First-principles data

- Ga3Ti2Hf3 (space group P6_3/mcm), (0001) biaxial strain, ε = +1.2%: DFT-r2SCAN V/N 18.4 Å^3/atom
- HfTa5C3Si3 (space group Cm): DFT-PBEsol V/N 13.9 Å^3/atom
- Ga4Ti5 (space group P6_3/mcm), +2% axial strain in the [0001] direction: MACE-MPA-0 (machine-learned potential) V/N 16.3 Å^3/atom [observed: unstrained Ga4Ti5 (P63/mcm): volume = 16.21 Å³/atom (diffraction)]
- GeSiO4 (space group Cmmm), -0.75% uniaxial strain along [100]: DFT-PBEsol V/N 8.6 Å^3/atom
- Na6Cl5Br (space group Cmmm): rev-vdW-DF2 V/N 23.2 Å^3/atom
- HfTiO4 (space group Pc), +3.6% uniaxial strain along [010]: DFT-PBE V/N 11.1 Å^3/atom
- InSb (space group P4/mmm): SCAN V/N 28.4 Å^3/atom [observed: InSb (F-43m): volume = 34.12 Å³/atom (diffraction)]
- Fe2CoPd2Ni (space group Amm2): DFT-PBE V/N 12.9 Å^3/atom
- Ga3AlBi4 (space group R3m): PET-OMAD-S (machine-learned potential) V/N 31.8 Å^3/atom
- CoCdSb2S2 (space group Pm): DFT (LDA) V/N 19.8 Å^3/atom
- SnNi2Sc2 (space group P4/mbm), -1.5% axial strain in the [001] direction: PET-OMAD-S (machine-learned potential) V/N 16.3 Å^3/atom [observed: unstrained SnNi2Sc2 (P4/mbm): volume = 17.00 Å³/atom (diffraction)]
- AlCuIr (space group F-43m): PET-OMat-S (machine-learned potential) V/N 15.3 Å^3/atom